Pa$_2$VO$_6$ in No. 15 by r²SCAN+rVV10 → ΔE$_f$ -3.59 eV per atom
NaSiBO$_4$ in No. 82 by DFT (r2SCAN) → net magnetization 0.00 μB per atom
Bi$_2$Th$_3$O$_7$Se$_2$ in No. 164 by DFT (r2SCAN) → net magnetization 0.00 μB per atom
K2NiF6 in Fm-3m by DFT (r2SCAN) → mass density 3.21 g cm⁻³, cohesive energy per atom 3.79 eV per atom
Cs$_2$AgAlC$_6$ in No. 38 by evGW0 from PBE → E$_g$^dir (evGW₀) 5.49 eV
vanadium antimonate in No. 109 by r²SCAN+U → largest site-resolved magnetic moment 1.53 μB, magnetization 0.35 T, energetic preference for ferromagnetism over the lowest-lying alternative ordering 2.3 meV per magnetic atom
SnRuTe in No. 31 by DFT (r2SCAN) → atomic volume 21.9 A^3/atom
ZnBe2Cl6 in I-42d by DFT (PBE) → atomic volume 24.4 A^3/atom
dimanganese trioxide in No. 15 by r²SCAN+U → energetic preference for ferromagnetism over the lowest-lying alternative ordering 12.8 meV per magnetic atom
EuCoAl$_3$Si in No. 63 by DFT (r2SCAN) → mass density 5.20 g cm⁻³, cohesive energy per atom 4.11 eV per atom, Fermi-level density of states 0.382 per eV per atom
YOBr in P4/nmm by vdW-DF3-opt2 → net magnetization 0.00 μB per atom
ZrNiAs in No. 62 by DFT (r2SCAN) → dissimilarity of the filled nickel d states to those of copper 0.71 eV
NaInSn in No. 216 by DFT (r2SCAN) → mass density 5.01 g cm⁻³, cohesive energy per atom 2.49 eV per atom, Fermi-level density of states 0.04 per eV per atom
ZrCl4 in P2/c by DFT (PBE) → ΔE$_f$ -1.87 eV per atom [measured: ZrCl4 (monoclinic, P2/c): formation enthalpy = -979.8 kJ/mol (298 K)]
Ta$_3$B$_7$ in No. 12 by DFT (PBE) → mass density 10.89 g cm⁻³, cohesive energy per atom 7.48 eV per atom, Fermi-level density of states 0.17 per eV per atom
vanadium(IV) oxide in No. 60 by hybrid DFT (HSE06) → Heyd–Scuseria–Ernzerhof (HSE06) energy gap E$_g$ 1.93 eV [measured: VO2 (monoclinic M1, P21/c): band gap = 0.6 eV]